LaNbO4 (space group Cmc21) | r2SCAN | calculated minimum direct energy gap: 3.61 eV [measured: LaNbO4 (C2/c): optical gap 4.35 eV (from a fit that allows for excitons, at an unstated temperature, by diffuse reflectance, on a powder)]
orthorhombic Bi2SiO5 (space group Cmc21) | r²SCAN, averaged at 300 K | mean hole effective mass mh*: 1.57 m₀
NaSrNi2N2 (space group Pmmm) | r2SCAN | heat of formation: -0.35 eV atom⁻¹
Mg3NiPt2Sn3 (space group I-4m2), wavelength: 633, thickness: 10 | r2SCAN | b*: 16 | CIELAB chroma C*ab: 16 | planar-surface αs: 26 % | light transmittance τv of a layer of thickness 10 nm under daylight illumination: 48 % | width of the photon-energy interval showing hyperbolic behaviour: 0.00 eV | difference in %R between polarizations (λ = 633 nm): 2 points